Fe₂Ge₃ (iron germanide) (P-4c2, #116) was studied in revPBE+D3, where its spin moment per Fe atom equals 0.00 Bohr magnetons.
Within B3LYP, CdI2-type FeI₂ (remark: it relaxed far from the starting structure) is found to have a spin moment per Fe atom of 3.62 Bohr magnetons. Experiment gives it an ordered moment of 3.7 μB (for Fe).
Fe₂P (iron phosphide) (P-62m, #189) was studied in r2SCANh, where its spin moment per Fe atom equals 2.97 Bohr magnetons. In experiments on it, the ordered moment is 2.2 μB (for Fe, the largest, at the site with five P neighbours, by neutron diffraction).
orthorhombic CuFe₂S₃ was studied in vdW-DF-cx, where its spin moment per Fe atom equals 2.55 Bohr magnetons. As measured, CuFe2S3 (Pnma) has an ordered moment of 3.2 μB (orthorhombic cubanite, single crystal, for Fe, neutron diffraction).
FeBr2 (P-3m1) was studied in hybrid DFT (HSE06), where its spin moment per Fe atom equals 3.64 Bohr magnetons. Experimentally, FeBr2 (P-3m1) has an ordered moment of 4.4 μB (hexagonal, for Fe, neutron diffraction).
CaFeSi2O6 (C2/c) was studied in DFT (LDA), where its spin moment per Fe atom equals 3.32 Bohr magnetons.
Within PBE0, ilmenite FeTiO3 (R-3) is found to have a spin moment per Fe atom of 3.43 Bohr magnetons. When it is measured, the ordered moment is 4 μB (for Fe, approximate, neutron diffraction).
gamma′-Fe₄N was studied in PBE+D3, where its spin moment per Fe atom equals 2.97 Bohr magnetons. Measurements on it find an ordered moment of 2 μB (for Fe, face-centre site next to N, approximate).